First-principles data

Calculations on MgCd3Zn2S6 (P3m1) with DFT (PBE) yield a volume of 23 Å³ per atom. With DFT (PBEsol), we obtain for CuAu-ordered GaAs0.5P0.5 a volume of 21 Å³ per atom. Calculations on SnWO5 (Pm) (at 15 GPa) with DFT (PBEsol) yield a volume of 12 Å³ per atom. Calculations on TiC2O6 (C2) with DFT (PBE) yield a volume of 10 Å³ per atom. Calculations on CdInAlO4 (R3m) (+2% uniaxial strain along [11-20]) with DFT (PBEsol) (remark: doubtful: the differences between the cells may be largely numerical noise or rounding) yield a hole mass (harmonic mean over directions) of 2.659 m_e. With DFT (PBEsol), we obtain for AuGaO3 (C2/c) an energy of formation of -0.9 eV per atom. Calculations on beta-tungsten monocarbide (-0.5% biaxial strain in the (110) plane) with DFT (LDA) yield a density of states within about 0.2 eV of the Fermi level of 0.520 states/eV per atom. Calculations on CsRbCu2Hf2N4 (I-42m) with PET-OMAD-S (machine-learned potential) yield a volume of 18 Å³ per atom. Calculations on ordered Zn0.75Hg0.25Se (Pm) with PET-OMat-S+D3(BJ) (machine-learned potential) yield a volume of 24 Å³ per atom. Calculations on zirconium orthogermanate (P-4m2) with DFT (PBEsol) yield an energy of formation of -2.4 eV per atom. Calculations on Sr4ICl7 (Pm) with vdW-DF-cx (remark: doubtful) yield a hole mass (harmonic mean over directions) of 1.562 m_e. With DFT (PBE), we obtain for covellite copper(II) sulphide a density of states within about 0.4 eV of the Fermi level of 0.303 states/eV per atom. With revPBE, we obtain for zircon-type calcium chromate(VI) (remark: doubtful) a hole mass (harmonic mean over directions) of 5.334 m_e. With DFT (PBEsol), we obtain for TiSi2C2Sn (Imm2) a net moment of 0.2 μB per atom. With rSCAN, we obtain for ordered PbS0.25Se0.75 (Pmm2) (remark: doubtful) a hole mass (harmonic mean over directions) of 0.133 m_e. With MACE-MPA-0 (machine-learned potential), we obtain for GeSiCSn (R3m) (remark: doubtful: it includes the strain energy of another functional's geometry) an energy of formation of 0.2 eV per atom. With PET-OMAD-S (machine-learned potential), we obtain for TiGeSi2N4O2 (P1) (+1% uniaxial strain along [010]) an energy relative to the unstrained cell of 0.565 meV/atom and a uniaxial stress, positive in tension of 1.376 GPa. With SevenNet-l3i5 (machine-learned potential), we obtain for HoPtBi (P42/mmc) a volume of 26 Å³ per atom. Calculations on BaTiO3 (Amm2) (+2.4% biaxial strain in the (100) plane) with DFT (PBEsol) yield a lowest optical phonon at the zone centre (negative if imaginary) of 151.4 cm⁻¹. With PBEsol0, we obtain for wurtzite AlN (P63mc) (-4.5% biaxial strain in the (11-20) plane, other dimensions held) a theoretical smallest direct gap of 6.781 eV. When unstrained AlN (wurtzite, P63mc) is measured, the band gap is 6.2 eV (300 K, direct). Calculations on hexagonal zinc monosulfide with DFT (PBEsol) yield a volume of 19 Å³ per atom. In the lab, it shows a volume of 19.81 Å³/atom (diffraction). With PBE+D3(BJ), we obtain for Ag5CuSn2 (Pmm2) (+3% uniaxial strain along [100], other dimensions held) a theoretical band gap of 0.0 eV. Calculations on TiNbSe4 (R-3m) with DFT (LDA) (remark: doubtful: it includes the strain energy of another functional's geometry) yield an energy of formation of -0.6 eV per atom. Calculations on Ni3Cu3Sn2 (R3m) (at 3 GPa) with DFT (LDA) yield a theoretical band gap of 0.0 eV.